| Crystal | Space group | System | expt. | Functional | Remark | Result |
|---|---|---|---|---|---|---|
| Co4Al3Si | R3 | -0.8% biaxial strain in the (0001) plane | - | DFT-PBE | - | length of lattice vector a 6.452 Å; c-axis lattice parameter 7.824 Å; density 6.088 g/cm^3; mean NN distance 2.344 Å; smallest first-neighbour distance of aluminum 2.372 Å; longest Al–neighbour distance in the first coordination sphere 2.834 Å |
| MgSnO2 | P4mm | - | - | MACE-MPA-0+D3(BJ) (machine-learned potential) | - | mean atomic volume 17.1 Å3/atom |
| Hf2ZrS6 | - | sheet, -2% biaxial strain in its plane | - | DFT-PBEsol | - | mean NN distance 2.514 Å; vertical height h between the lowest and highest atoms 2.967 Å; smallest first-neighbour distance of zirconium 2.531 Å; longest Zr–neighbour distance in the first coordination sphere 2.536 Å |
| RuNiSi4 | R-3m, #166 | at 9 GPa | - | DFT (r2SCAN) | - | density of electronic states g(E) within roughly 0.2 eV on either side of the Fermi level 0.283 states/eV per atom |
| DyFeCo4 | P-6m2 | -0.5% biaxial strain in the (0001) plane | - | DFT-PBEsol | - | length of lattice vector a 4.798 Å; c-axis lattice parameter 3.930 Å; density 9.623 g/cm^3; mean NN distance 2.455 Å; smallest first-neighbour distance of cobalt 2.383 Å; longest Co–neighbour distance in the first coordination sphere 2.415 Å |
| InGaZnO4 | R3m | - | InGaZnO4 (R-3m): band gap 3.5 eV (single crystal) | DFT (LDA) | - | theoretical electronic band gap 0.93 eV |
| Zr2Fe4SnC | P4/mmm, #123 | - | - | rSCAN | doubtful: it includes the strain energy of another functional's geometry | formation energy per atom 0.63 eV atom⁻¹ |
| LaCuOSe | P4/nmm | - | band gap 2.8 eV (powder, diffuse reflectance absorption edge) | hybrid DFT (HSE06) | - | theoretical electronic band gap 2.74 eV |
| HgMg2S2Se | P3m1, #156 | - | - | DFT-PBEsol | - | wavenumber of the lowest-lying optical phonon at the Brillouin zone centre (negative if imaginary) 32.05 cm⁻¹ |
| rock-salt cesium chloride | - | - | CsCl (Pm-3m): highest zone-centre phonon 101 cm⁻¹ (film, far-infrared transmission) | DFT (LDA) | without LO-TO splitting | maximum zone-center phonon frequency (no LO-TO splitting) 118 cm⁻¹ |
| silicon carbide | R-3m, #166 | - | SiC (cubic, F-43m): smallest direct gap 6.0 eV (300 K) | HSE06@PBE | - | theoretical minimum direct band gap 2.670 eV |
| SnSi4C3Ge2 | R3m | - | - | PET-MAD-S 1.6 (machine-learned potential) | - | C44 45.49 GPa |
| orthorhombic tridymite (SiO2) | C2221 | +4.5% uniaxial strain along [010], other dimensions held | - | MACE-MPA-0 (machine-learned potential) | - | energy relative to the unstrained structure 7.422 meV/atom; applied uniaxial stress (σ > 0 for tension) 3.363 GPa |
| chromium nitride | I4/mmm, #139 | (001)-plane biaxial strain: -0.5% | unstrained CrN (Fm-3m): volume 8.92 Å³/atom (diffraction) | SevenNet-l3i5 (machine-learned potential) | - | mean atomic volume 9.0 Å3/atom |
| Fe4S3F5 | Cmcm, #63 | - | - | DFT (r2SCAN) | not the ground state | density of electronic states g(E) within roughly 0.4 eV on either side of the Fermi level 0.354 states/eV per atom; spin polarisation in the vicinity of the Fermi level -72.37 %; largest atomic spin magnetic moment 3.606 μ_B |
| In3GaP4 | P-4m2 | -1.6% biaxial strain in the (001) plane | In0.75Ga0.25P (P63mc): band gap 1.6 eV (nanostructure, 10 K, photoluminescence assigned to band-to-band emission) | HSE06@PBE | - | theoretical minimum direct band gap 1.352 eV |
| KAgCl2 | P-3m1 | on the lattice of RbAgCl2 | - | DFT-PBE | - | hole effective mass m_h* harmonically averaged over directions 1.675 mₑ |
| Ti2NbVO8 | Pmmm, #47 | (001)-plane biaxial strain: -1% | - | DFT-PBE | - | magnetic moment per atom 0.14 μ_B/atom |
| Ba2SbNbSe6 | P-3m1, #164 | - | - | DFT (r2SCAN) | - | mean atomic volume 30.4 Å3/atom |
| CrMnB4 | Pmmm, #47 | - | - | DFT (r2SCAN) | not the ground state | magnetic moment per atom 0.29 μ_B/atom |
| SnPbO2 | P4/nmm, #129 | - | - | DFT (LDA) | - | theoretical electronic band gap 0.35 eV |
| Y3Pt2Ga9 | Immm, #71 | - | - | DFT-PBE | - | length of lattice vector a 4.216 Å; lattice constant b 10.10 Å; c-axis lattice parameter 12.33 Å; density 8.122 g/cm^3; mean NN distance 2.698 Å; smallest first-neighbour distance of platinum 2.559 Å |
| MnFe4Co2 | Fmm2, #42 | (001)-plane biaxial strain: -0.8% | - | DFT-PBE | - | longest Fe–neighbour distance in the first coordination sphere 2.468 Å; lattice strain Δd/d_0 of the (001) planes 0.531 % |
| NaGaO2 | P4/mmm | - | - | revTPSS | doubtful: it includes the strain energy of another functional's geometry | formation energy per atom -1.40 eV atom⁻¹ |
| TlSbO3 | R-3, #148 | - | - | B3LYP | - | theoretical electronic band gap 3.83 eV |
| ordered W0.5Mo0.5 | Cmme, #67 | - | - | DFT-PBEsol | - | theoretical electronic band gap 0.00 eV |
| KInTe2 | I4/mcm, #140 | (110)-plane biaxial strain: +4.5% | unstrained KInTe2 (I4/mcm): a = 8.52, c = 7.39 Å | DFT-PBE | - | length of lattice vector a 8.930 Å; c-axis lattice parameter 7.784 Å; density 4.387 g/cm^3; mean NN distance 3.108 Å; smallest first-neighbour distance of potassium 3.789 Å; longest K–neighbour distance in the first coordination sphere 3.909 Å |
| HfW2Mo3N6 | P-3m1, #164 | - | - | PET-OMAD-S (machine-learned potential) | - | mean atomic volume 10.1 Å3/atom |
| BaSnP2O8 | P-3m1, #164 | - | BaSnP2O8 (C2/m): optical gap 3.65 eV (UV absorption edge, UV-Vis absorption) | DFT-PBE | - | theoretical electronic band gap 3.50 eV |
| Nb2WGe6 | C222, #21 | - | - | DFT-PBE | - | mean atomic volume 16.1 Å3/atom |
| niobium | - | - | volume 17.98 Å³/atom (diffraction) | DFT-PBE | - | mean atomic volume 18.1 Å3/atom |
| TaMoN2 | P3m1 | - | - | PET-OMAD-S (machine-learned potential) | - | modulus of rigidity (Hill average) 54.40 GPa; Young's modulus E in the Hill approximation 152.4 GPa; C11 295.9 GPa; C12 187.1 GPa; C13 231.7 GPa; C33 564.3 GPa |